{"compound": "B2 NiAl", "method": "PET-OMat-S (machine-learned potential)", "Voigt–Reuss–Hill shear modulus [GPa]": 73.48, "E_VRH [GPa]": 190.8, "stiffness matrix element C11 [GPa]": 204.5, "stiffness matrix element C12 [GPa]": 134.2, "stiffness matrix element C44 [GPa]": 119.8, "Poisson's ratio from the Hill-averaged bulk and shear moduli": 0.298, "observed": "shear modulus = 70 GPa (single crystal, aggregate average of measured single-crystal constants), Young's modulus = 195 GPa (single crystal, scanning acoustic microscopy and depth-sensing indentation), C11 = 204.6 GPa (single crystal), C12 = 143 GPa (B2, single crystal, 298 K), C44 = 112.1 GPa (single crystal), Poisson's ratio = 0.313 (polycrystal, 295 K)"}
{"compound": "La3RuAl2O9", "space_group": "P4/mmm", "method": "SevenNet-l3i5 (machine-learned potential)", "Voigt–Reuss–Hill shear modulus [GPa]": 66.33, "E_VRH [GPa]": 178.0, "stiffness matrix element C11 [GPa]": 293.7, "stiffness matrix element C12 [GPa]": 159.4, "stiffness matrix element C13 [GPa]": 126.9, "stiffness matrix element C33 [GPa]": 277.9}